{"compound": "Sn₂Ge₃Pb₃", "space_group": "P3m1", "method": "rVV10", "remark": "doubtful: it includes the strain energy of another functional's geometry", "E_f [eV per atom]": 0.26}
{"compound": "CsCl-type CoFe", "system": "uniaxially strained by +2.4% along [001], zero transverse strain", "method": "MEAM (force field)", "E_strain [meV atom⁻¹]": 5.051, "axial stress under uniaxial loading (tensile positive) [GPa]": 5.620}
{"compound": "TiTaNb₂N₄", "space_group": "P4/mmm", "method": "DFT (r2SCAN)", "DOS near E_F (about ±0.2 eV) [states/eV per atom]": 0.433}
{"compound": "α-cristobalite silicon dioxide", "experimental value": "volume 14.27 Å³/atom (296 K, diffraction)", "method": "DFT (LDA)", "volume [Å³/atom]": 13.8}
{"compound": "CaMg₂Sb₂", "space_group": "P3̄m1", "experimental value": "volume 28.51 Å³/atom (diffraction)", "method": "PBEsol+D3(BJ)-ATM", "volume [Å³/atom]": 26.6}
{"compound": "AuScSSe", "space_group": "R3m", "method": "SevenNet-l3i5 (machine-learned potential)", "remark": "doubtful: it relaxed to a cell whose proportions differ from the given one's by over 8%; without LO-TO splitting", "top zone-centre optical mode [1/cm]": 250}
{"compound": "MnPtNi₆", "space_group": "Fm3̄m", "method": "PET-OMat-S (machine-learned potential)", "speed of sound (longitudinal, polycrystalline) [km s⁻¹]": 5.480, "S-wave velocity of the polycrystalline material [km s⁻¹]": 2.921, "elastic-constant Debye temperature T_D [K]": 427.4}
{"compound": "Bi2Sb2Se3STe2", "space_group": "Pm", "system": "+0.75% shear strain between [100] and [010]", "method": "HSE06@PBE", "calculated E_g [eV]": 0.92}